Simulation summary

In the lab, Cs2PtCl6 (Fm-3m) at ambient pressure shows an optical gap of 2.16 eV (powder). HSE06@PBE predicts that vacancy-ordered double perovskite Cs2PtCl6 (at a pressure of 4 GPa) has a calculated band gap of 3.0 eV. SevenNet-0 (machine-learned potential) predicts that BeHgGeSe4 [I-4, No. 82] has a bulk modulus B0 of 32 GPa. PET-OMat-S (machine-learned potential) gives Co2Fe3 [C2/m, No. 12] (ε_biax = -1.2% in the (001) plane) an E(ε) − E(0) of 3.790 meV/atom and a half-trace of the in-plane stress tensor (compression negative) of -4.506 GPa. MACE-MPA-0 (machine-learned potential) gives VTiTaO6 [P42nm, No. 102] a mean atomic volume of 11 Å³/atom. DFT-PBEsol predicts that brownmillerite-type Sr2In2O5 (under uniaxial strain of +1.6% in the [100] direction, other dimensions fixed) (remark: doubtful) has an average high-frequency dielectric constant of 4.337 and an orientationally averaged refractive index in the long-wavelength limit of 2.083. rVV10 gives SiSeSF5 [Cm] a heat of formation of -2.2 eV per atom. PBEsol+DMFT predicts that CuAgMnSnSe4 [I-4] (on the lattice of CuAgHgSnSe4) has a maximum dynamically screened moment of a d shell in the paramagnetic state of 4.557 μ_B and a maximum equal-time d-shell moment of 4.596 μ_B. DFT-r2SCAN gives ZnHg3Se4 [Cm] an average distance between Zn and its 4 nearest neighbours of 2.499 Å and an average distance between Hg and its 4 nearest neighbours of 2.668 Å. DFT-PBEsol gives AgCaAsO4 [I-4] an elastic constant C13 of 28.33 GPa, an elastic constant C33 of 68.97 GPa, an elastic constant C44 of 9.49 GPa and a ν (Hill average) of 0.379. DFT-PBEsol gives MoAs2 [C2/m, No. 12] (relaxed from C2/m) (remark: without LO-TO splitting) a highest phonon wavenumber at q = 0 (without LO–TO splitting) of 309 1/cm. MACE-MPA-0 (machine-learned potential) gives TlAsSe2 [R3m, No. 160] an elastic constant C44 of 13.45 GPa, a ν (Hill average) of 0.290, a polycrystalline longitudinal elastic wave velocity vl of 2.637 km s⁻¹, a polycrystalline shear wave velocity of 1.435 km s⁻¹ and a Debye temperature derived from elastic moduli of 159.3 K. DFT-PBEsol gives TiMo5CuAg [Pmm2, No. 25] a density of 9.671 g/cm^3, a ⟨dNN⟩ of 2.487 Å, an a-axis length of 4.931 Å, a cell parameter along the b axis of 4.937 Å, a lattice parameter c of 4.931 Å and a mean distance between the copper site and the 12 closest atoms of 2.745 Å.